TaMo3 (space group R-3m)
functional: DFT (PBEsol)
lattice constant a: 8.926 Å
lattice constant c: 2.755 Å

tetragonal perovskite CsAgF₃
functional: DFT (PBE)
lattice constant a: 6.583 Å
lattice constant c: 8.748 Å
density: 5.218 g/cm³
mean distance to the nearest neighbour: 2.331 Å
mean distance from Ag to its 4 nearest neighbours: 2.138 Å
expt.: a = 6.489, c = 8.52 Å (diffraction)

Ta₂O₅ (space group C2/m, monoclinic)
functional: DFT (r2SCAN)
lattice constant a: 8.440 Å
lattice constant b: 6.802 Å
lattice constant c: 5.553 Å
β of the conventional cell: 129.8 °

GdY₅ (space group Amm2, orthorhombic)
functional: DFT (PBEsol)
lattice constant a: 5.609 Å
lattice constant b: 3.585 Å
lattice constant c: 18.64 Å

BaMg₂Zn₂Si₃ (space group P4̄m2, tetragonal), hafnium replacing barium (HfBa), 1 in 4
functional: DFT (PBEsol)
lattice constant a: 4.369 Å
lattice constant c: 8.158 Å
mean distance from the doped site to its 16 nearest neighbours: 3.270 Å
change in volume per atom: -3.736 %

CuPt-ordered Ga₀.₅Al₀.₅As, magnesium replacing aluminum (MgAl), 1 in 7
functional: DFT (PBEsol)
lattice constant a: 4.015 Å
lattice constant c: 19.82 Å
mean distance from the doped site to its 4 nearest neighbours: 2.555 Å
change in volume per atom: 1.035 %

ZrHf₃Al₂N₂ (space group P3m1, trigonal)
functional: DFT (PBEsol)
lattice constant a: 3.178 Å
lattice constant c: 14.23 Å

Na2LiF3 (space group P-3m1), Mg substituting for Li, 1 in 4
functional: DFT (PBE)
lattice constant a: 3.235 Å
lattice constant c: 8.137 Å
mean distance from the doped site to its 6 nearest neighbours: 2.080 Å
change in volume per atom: 6.720 %

ordered Ge₀.₆₂₅Si₀.₃₇₅ (space group P3m1, trigonal), boron replacing silicon (BSi) (site 3 of 3), 1 in 12
functional: DFT (PBE)
lattice constant a: 3.944 Å
lattice constant c: 13.00 Å
mean distance from the doped site to its 4 nearest neighbours: 2.179 Å
change in volume per atom: -2.670 %

θ-Al₂O₃
functional: DFT (PBE)
lattice constant a: 11.94 Å
lattice constant b: 2.941 Å
lattice constant c: 5.672 Å
expt.: a = 11.795, b = 2.91, c = 5.621 Å (powder, diffraction structure refinement, on the paper's own axes)

KNa₂AuO₂ (space group Pnnm, orthorhombic)
functional: DFT (PBE)
lattice constant a: 5.550 Å
lattice constant b: 10.33 Å
lattice constant c: 3.958 Å
density: 4.595 g/cm³
mean distance to the nearest neighbour: 2.258 Å
shortest distance between two atoms: 2.050 Å
expt.: a = 5.472, b = 10.256, c = 4 Å (diffraction, on the paper's own axes)

W3MoS4Se4 (space group P3m1), As substituting for S (site 3 of 4), 1 in 12
functional: PBE+D3(BJ)
lattice constant a: 3.225 Å
lattice constant c: 24.72 Å
mean distance from the doped site to its 3 nearest neighbours: 2.538 Å
change in volume per atom: -0.104 %

LaRu3GeSi (space group P-6c2), As substituting for Ge, 16.7% As
functional: DFT (PBEsol)
lattice constant a: 5.603 Å
lattice constant c: 7.376 Å
mean distance from the doped site to its 6 nearest neighbours: 2.452 Å
change in volume per atom: 0.061 %

Ge₂N₂O (space group Imm2, orthorhombic)
functional: DFT (PBE)
lattice constant a: 3.099 Å
lattice constant b: 9.325 Å
lattice constant c: 4.930 Å
density: 4.413 g/cm³
mean distance to the nearest neighbour: 1.807 Å
mean distance from Ge to its 4 nearest neighbours: 1.835 Å

CdZn₂O₃ (space group P3m1, trigonal), indium replacing zinc (InZn) (site 1 of 2), 1 in 8
functional: DFT (PBE)
lattice constant a: 3.397 Å
lattice constant c: 8.525 Å
mean distance from the doped site to its 4 nearest neighbours: 2.116 Å
change in volume per atom: 2.698 %

ordered NiGe₀.₅Si₀.₅ (space group Pmc2₁, orthorhombic)
functional: DFT (PBEsol)
lattice constant a: 3.425 Å
lattice constant b: 5.626 Å
lattice constant c: 5.178 Å
density: 7.262 g/cm³
mean distance to the nearest neighbour: 2.292 Å
shortest distance between two atoms: 2.268 Å

thortveitite-type Mg2As2O7 (space group C2/m)
functional: DFT (PBE)
lattice constant a: 6.614 Å
lattice constant b: 8.675 Å
lattice constant c: 4.842 Å
β of the conventional cell: 103.3 °
expt.: a = 6.567, b = 8.524, c = 4.739 Å (X-ray diffraction, on the paper's own axes)

HfN (space group P6₃/mmc, hexagonal)
functional: DFT (PBEsol)
lattice constant a: 3.120 Å
lattice constant c: 5.379 Å
density: 14.10 g/cm³
mean distance to the nearest neighbour: 2.248 Å
shortest distance between two atoms: 2.248 Å
expt.: HfN (fcc, Fm-3m): density = 13.94 g/cm³

Cu₃Al₄ (space group C2/m, monoclinic), boron replacing aluminum (BAl) (next to 5 Al and 7 Cu), 1 in 20
functional: DFT (PBE)
lattice constant a: 8.655 Å
lattice constant b: 2.841 Å
lattice constant c: 8.053 Å
mean distance from the doped site to its 12 nearest neighbours: 2.668 Å
change in volume per atom: -0.641 %

In2SbBi (space group R3m)
functional: DFT (PBE)
lattice constant a: 4.769 Å
lattice constant c: 23.37 Å
density: 6.064 g/cm³
mean distance to the nearest neighbour: 2.901 Å
shortest distance between two atoms: 2.882 Å

ordered Ta₁.₅Nb₀.₅O₅ (space group Pm, monoclinic)
functional: DFT (PBE)
lattice constant a: 3.927 Å
lattice constant b: 3.863 Å
lattice constant c: 13.10 Å
β of the conventional cell: 90.05 °

TaMoSSe3 (space group P3m1), P substituting for Se (site 2 of 3), 1 in 12
functional: PBE+D3(BJ)
lattice constant a: 3.319 Å
lattice constant c: 12.33 Å
mean distance from the doped site to its 3 nearest neighbours: 2.442 Å
change in volume per atom: -1.444 %

PbZr3O4F6 (space group Fm-3m)
functional: DFT (PBEsol)
lattice constant a: 10.90 Å
density: 6.756 g/cm³
mean distance to the nearest neighbour: 2.179 Å
mean distance from Pb to its 4 nearest neighbours: 2.528 Å

NbWSe₃Te (space group P3m1, trigonal), vanadium replacing niobium, 1 in 4
functional: PBE+D3(BJ)
lattice constant a: 3.371 Å
lattice constant c: 13.03 Å
mean distance from the doped site to its 6 nearest neighbours: 2.613 Å
change in volume per atom: -1.058 %